First-principles data

Task: estimate the rev-vdW-DF2 result for Sn2Cd2SeTe3 (Pmm2) (+2.4% uniaxial strain along [001]).
Answer: a-axis lattice constant 4.274 angstrom, b-axis length 12.31 angstrom, c-axis length 4.443 angstrom, calculated density 6.565 g cm⁻³, mean nearest-neighbour distance 2.996 angstrom and smallest first-neighbour distance of tin 2.883 angstrom

Q: What does PBE+D3(BJ) give for Sn2SSe3 (No. 164) ((0001) in-plane biaxial strain of -3%)?
A: The a-axis lattice constant is 3.684 angstrom, the c-axis length is 24.49 angstrom, the calculated density is 5.841 g cm⁻³, the mean nearest-neighbour distance is 2.656 angstrom, the smallest first-neighbour distance of sulfur is 2.592 angstrom and the longest S bond length in the first coordination shell is 2.592 angstrom.

Q: What does PBEsol give for ZrSiC2 (No. 186) ((0001) in-plane biaxial strain of -2%)?
A: The a-axis lattice constant is 3.219 angstrom, the c-axis length is 11.35 angstrom, the calculated density is 4.673 g cm⁻³, the mean nearest-neighbour distance is 1.959 angstrom, the smallest first-neighbour distance of carbon is 1.900 angstrom and the longest C bond length in the first coordination shell is 2.097 angstrom.

Task: estimate the PBEsol result for Ta2Pt3Se8 (No. 55) ((001) in-plane biaxial strain of -3%).
Answer: a-axis lattice constant 10.53 angstrom, b-axis length 14.58 angstrom, c-axis length 3.587 angstrom, calculated density 9.527 g cm⁻³, mean nearest-neighbour distance 2.468 angstrom and smallest first-neighbour distance of platinum 2.408 angstrom

When TiSi (Pnma) is measured, a = 6.55, b = 3.64, c = 4.99 Å (published cell of synthetic TiSi, on the paper's own axes) and the density is 4.34 g/cm³ (orthorhombic, printed as specific gravity).
Task: estimate the PBEsol result for FeB-type titanium monosilicide.
Answer: a-axis lattice constant 6.452 angstrom, b-axis length 3.621 angstrom, c-axis length 4.963 angstrom, calculated density 4.350 g cm⁻³ and mean nearest-neighbour distance 2.467 angstrom

Q: What does PBEsol give for Ti2N2O (No. 36)?
A: The a-axis lattice constant is 10.02 angstrom, the b-axis length is 5.978 angstrom, the c-axis length is 5.423 angstrom, the calculated density is 2.858 g cm⁻³ and the mean nearest-neighbour distance is 1.842 angstrom.

Q: What does PBEsol give for Ti2SiGe (No. 11) ((001) in-plane biaxial strain of -0.5%)?
A: The a-axis lattice constant is 4.997 angstrom, the b-axis length is 3.615 angstrom, the c-axis length is 13.47 angstrom, the calculated density is 5.448 g cm⁻³, the mean nearest-neighbour distance is 2.493 angstrom and the smallest first-neighbour distance of silicon is 2.383 angstrom.

Task: estimate the PBEsol result for VNb2Hf2C5 (No. 160).
Answer: a-axis lattice constant 3.154 angstrom, c-axis length 38.34 angstrom, calculated density 9.857 g cm⁻³, mean nearest-neighbour distance 2.209 angstrom, smallest first-neighbour distance of vanadium 2.134 angstrom and longest V bond length in the first coordination shell 2.153 angstrom